{"compound": "InGaSSe", "space_group": "No. 160", "system": "+1.5% [11-20] uniaxial strain", "method": "PBE+D3(BJ)", "me* [m0]": 0.11}
{"compound": "cinnabar-type HgO", "method": "PBE0", "calculated direct gap Eg,dir [eV]": 3.138}
{"compound": "W3Ag", "space_group": "P2/m", "system": "-3% uniaxial strain along [010]", "method": "PET-OMat-S (machine-learned potential)", "average volume per atom [A^3/atom]": 16.4}
{"compound": "VMoSe2Te2", "system": "free-standing 2D crystal", "method": "DFT (PBEsol)", "formation energy from the elements [eV per atom]": -0.42}
{"compound": "In2HfSiO7", "space_group": "No. 8", "method": "DFT (PBEsol)", "average Hf-site bond length (4 nearest neighbors) [Å]": 1.960}
{"compound": "Gd2GeSi", "space_group": "No. 38", "system": "under biaxial strain of +1.6% in the (001) plane", "method": "DFT (PBEsol)", "total magnetic moment per atom [μB per atom]": 3.61}
{"compound": "WSO6", "space_group": "No. 90", "method": "DFT (PBEsol)", "mass density [g/cm³]": 4.773, "average distance from each atom to its closest neighbor [Å]": 1.700, "lattice parameter a [Å]": 4.795, "lattice parameter c [Å]": 9.437, "average S-site bond length (5 nearest neighbors) [Å]": 1.720}
{"compound": "Se", "space_group": "No. 12", "method": "TPSS", "remark": "doubtful", "electronic density of states near the Fermi level (within about 0.2 eV) [states/eV per atom]": 0.151}
{"compound": "PdPt3SiGe3", "space_group": "No. 6", "system": "-1.5% (001) biaxial strain, out-of-plane dimension fixed", "method": "r2SCAN meta-GGA", "electronic density of states near the Fermi level (within about 0.2 eV) [states/eV per atom]": 0.265, "strain energy per atom [meV/atom]": 8.763, "avg. in-plane stress (+ = tension) [GPa]": -5.825}
{"compound": "ScGaN2", "space_group": "No. 115", "system": "+4.5% [100] uniaxial strain", "method": "HSEsol", "calculated Eg [eV]": 2.97}
{"compound": "Li4GeO4", "space_group": "No. 2", "method": "DFT (PBE)", "me* [m0]": 0.59}
{"compound": "Pt2SSe3", "space_group": "P3m1", "method": "DFT-LDA", "electronic density of states near the Fermi level (within about 0.2 eV) [states/eV per atom]": 0.217}
{"compound": "Hf3CN2", "space_group": "No. 71", "method": "revPBE", "remark": "doubtful: it includes the strain energy of another functional's geometry", "formation energy from the elements [eV per atom]": -1.56}
{"compound": "Ga3AlO6", "space_group": "Cm", "system": "-0.75% uniaxial strain along [001]", "method": "DFT (PBE)", "remark": "doubtful", "hole eff. mass (directional harmonic avg.) [m0]": 3.485}
{"compound": "Pb2SnTiO6", "space_group": "No. 25", "method": "PW91", "remark": "doubtful: it includes the strain energy of another functional's geometry", "formation energy from the elements [eV per atom]": -1.86}
{"compound": "ScInAl2N4", "space_group": "I-4", "method": "DFT (PBE)", "formation energy from the elements [eV per atom]": -1.04}
{"compound": "zinc-blende MoN", "method": "r²SCAN+D3(BJ)", "electronic density of states near the Fermi level (within about 0.2 eV) [states/eV per atom]": 1.001, "Fermi-surface average of vF [10⁵ m/s]": 4.021, "ΔE relative to P63mc [meV/atom]": 431.4}
{"compound": "Mg2SnGeO6", "space_group": "No. 146", "system": "uniaxial ε_[11-20] = +2%, ε⊥ = 0", "method": "HSE06@PBE", "calculated Eg [eV]": 4.44}
{"compound": "Ti3Pb3S2O2", "space_group": "No. 5", "method": "DFT (PBE)", "formation energy from the elements [eV per atom]": -0.98}
{"compound": "Ge2Sb2Se5", "space_group": "No. 8", "system": "under biaxial strain of +1.6% in the (010) plane", "method": "r2SCAN meta-GGA", "lattice parameter a [Å]": 12.91, "lattice parameter b [Å]": 5.698, "lattice parameter c [Å]": 9.118, "mass density [g/cm³]": 5.261, "average distance from each atom to its closest neighbor [Å]": 2.621, "min. Ge–1NN distance [Å]": 2.515}
{"compound": "LiAgAuSn", "space_group": "No. 216", "method": "optB88-vdW", "remark": "doubtful", "Fermi-surface average of vF [10⁵ m/s]": 11.25}
{"compound": "GaAlNP", "space_group": "No. 156", "method": "PET-OMat-S (machine-learned potential)", "formation energy from the elements [eV per atom]": -0.41}
{"compound": "δ′-NbN", "space_group": "No. 194", "method": "DFT (PBE)", "lowest ω_opt(Γ) (< 0 if imaginary) [cm-1]": 167.0}
{"compound": "fergusonite YNbO4", "space_group": "No. 15", "system": "+0.75% [001] uniaxial strain", "method": "DFT (PBEsol)", "lattice parameter a [Å]": 7.025, "lattice parameter b [Å]": 10.89, "lattice parameter c [Å]": 5.095, "mass density [g/cm³]": 5.614, "average distance from each atom to its closest neighbor [Å]": 1.952, "min. Y–1NN distance [Å]": 2.299, "measured": "YNbO4 (C2/c): a = 7.645, b = 10.999, c = 5.317 Å (structure refinement by Weitzel & Schröcke, on the paper's own axes); unstrained YNbO4 (C2/c): density = 5.52 g/cm³"}